compound, space group, theory, remark, result, observed
Sc2InAlN4, "Pm, monoclinic", GGA-PBEsol, -, static dielectric constant κ 13.0, -
CuGaC4PN3, "R3m, rhombohedral", DFT-LDA, doubtful: the cell and its end members may not have kept one structure, ΔE_mix vs. P-43m CuGaC4N4 and P-43m CuGaC4P4 -32.81 meV/atom, -
Mg4Ta2O9, "P63/m, hexagonal", SevenNet-l3i5 (machine-learned potential), without LO-TO splitting, highest optical phonon frequency at Γ 813 cm^-1, "Mg4Ta2O9 (P-3c1): highest zone-centre phonon = 823 cm⁻¹ (powder, 84 K, Raman scattering)"
NbMn4In, "F-43m, cubic", HSE12s, without LO-TO splitting, highest optical phonon frequency at Γ 362 cm^-1, -
TaSiC2, "Pmn21, orthorhombic", r²SCAN, -, electron-phonon coupling constant λ 0.557; mean free path le of conduction electrons at 300 K 3.403 nm, -
Au2ZnSiTe4, "I-4, tetragonal", GGA-PBEsol, without LO-TO splitting, highest optical phonon frequency at Γ 322 cm^-1, -
zircon-type scandium orthovanadate, "I41/amd, tetragonal", GGA-PBEsol, -, volume per atom 11.6 Å3/atom, "volume = 11.79 Å³/atom (296 K, diffraction)"
Ti3Ni2Ga, "P4/mmm, tetragonal", SOGGA11, -, volume per atom 15.2 Å3/atom, -